HSE06@PBE gives PbMgO2 in P4mm, tetragonal (same cell size and shape as MgSnO2) a calculated electronic band gap of 2.9 eV.
LDA gives MoWSi4 in Cmmm, orthorhombic (biaxially strained by +3% in the (100) plane, cell otherwise fixed) a calculated electronic band gap of 0.0 eV.
PBEsol gives InLiO2 in R-3m, rhombohedral a calculated electronic band gap of 2.3 eV. Experimentally, InLiO2 (I41/amd) has an optical gap of 4.0 eV (from a Tauc plot, at an unstated temperature, by diffuse reflectance, on a powder).
HSE06@PBE gives MgZn3O4 in Amm2 a calculated electronic band gap of 3.0 eV. As measured, MgZn3O4 (alloy, P63mc) has a band gap of 3.83 eV (film, optical absorption).
GW (G0W0@PBE) gives wurtzite CdSe a calculated electronic band gap of 1.3 eV. In experiments on it, the band gap is 1.7 eV (300 K).
PBE gives VTa2C3 in Immm, orthorhombic (biaxially strained by +2.4% in the (100) plane, cell otherwise fixed) a calculated electronic band gap of 0.0 eV.
PBE gives CaBaAsI in Pmm2, orthorhombic a calculated electronic band gap of 0.5 eV.
HSE06@PBE gives Mo3WTe8 in Pmm2, orthorhombic a calculated electronic band gap of 1.1 eV.